DFT results

With HSE06@PBE, we obtain for K2ClBr (space group R-3m) a computed minimum direct band gap of 5.614 eV. Calculations on wurtzite gallium(III) arsenide with DFT (LDA) yield a computed minimum direct band gap of 0.425 eV. In experiments on GaAs (zincblende, F-43m), the band gap is 1.42 eV (300 K, spectroscopic ellipsometry). Calculations on ScInGaN3 (space group Imm2) with GW (G0W0 from PBE) yield a computed minimum direct band gap of 2.204 eV. Calculations on wurtzite cadmium selenide (space group P63mc) (from an initial WZ structure) with DFT (r2SCAN) yield a computed minimum direct band gap of 1.088 eV. In the lab, CdSe (P63mc) shows a band gap of 1.74 eV (α, 298 K). Calculations on WSTe (space group Cm) (uniaxially strained by -2.4% along [100]) with optB88-vdW yield a computed minimum direct band gap of 1.292 eV. Calculations on Ba2SrHf3O9 (space group P4/mmm) with hybrid DFT (HSE06) yield a computed minimum direct band gap of 5.411 eV. Calculations on Li4YTaO6 (space group C2) (uniaxially strained by +1.6% along [100]) with DFT-PBEsol yield a computed minimum direct band gap of 3.963 eV. Calculations on AuCo4GaS8 (space group F-43m) (at 2 GPa) with B3LYP yield a computed minimum direct band gap of 2.022 eV. With GW (G0W0 from LDA), we obtain for titania (space group P42/nmc) (at the lattice parameters of HfO2) a computed minimum direct band gap of 3.257 eV. In the lab, unstrained TiO2 (anatase, I41/amd) shows a smallest direct gap of 3.5 eV. Calculations on WSSe (space group R3m) (external pressure of 1 GPa) with HSE06@PBE yield a computed minimum direct band gap of 2.345 eV. Experiment gives WSSe (alloy, P63/mmc) an optical gap of 1.77 eV (1 layer, micro-photoluminescence peak). Calculations on In2Ga3AlAs6 (space group Cm) (+1.5% biaxial strain in (001), no Poisson relaxation) with PBE+D3(BJ) (remark: doubtful: the gap is so narrow that the bands may be crossed or inverted) yield a computed minimum direct band gap of 0.138 eV. Calculations on α-HgI2 (space group P42/nmc) (-2.4% biaxial strain in the (001) plane) with PBEsol0 yield a computed minimum direct band gap of 2.655 eV. As measured, unstrained HgI2 (tetragonal (red), P42/nmc) has a band gap of 2.1 eV (single crystal). Calculations on CuPt-ordered In2PAs ((0001) plane strained biaxially by -1%) with DFT-PBEsol (remark: doubtful: the gap is so narrow that the bands may be crossed or inverted) yield a computed minimum direct band gap of 0.062 eV. With HSE06@PBE, we obtain for NaLiClBr (space group R3m) (uniaxially strained by -0.75% along [0001]) a computed minimum direct band gap of 5.628 eV. With GW (G0W0 from LDA), we obtain for 2H-tungsten telluride (space group P63/mmc) a computed minimum direct band gap of 1.369 eV. With hybrid DFT (HSE06), we obtain for TiSi2C3 (space group P3m1) ((0001) plane strained biaxially by -1.5%) a computed minimum direct band gap of 1.812 eV.